Computed values

At the GGA-PBE level, NiHo2B10 in Pbam, no. 55 shows an E_f of -0.5 eV/atom.

According to PET-OMAD-S (machine-learned potential), stishovite (SiO2) in P42/mnm, no. 136 (at 6 GPa) has a ΔH relative to I4/mmm of -303.5 meV/atom.

In experiments on Ru (P63/mmc) at ambient pressure, the volume is 13.55 Å³/atom (diffraction). According to GFN1-xTB (tight binding), hcp Ru in P63/mmc, no. 194 (at 5 GPa) has a mean atomic volume of 14 Å3/atom.

According to GGA-PBEsol, OsSb2 in Pnnm (+1% uniaxial strain along [100]) has a lowest optical-branch frequency at the BZ center (negative for an imaginary mode) of 92.03 1/cm.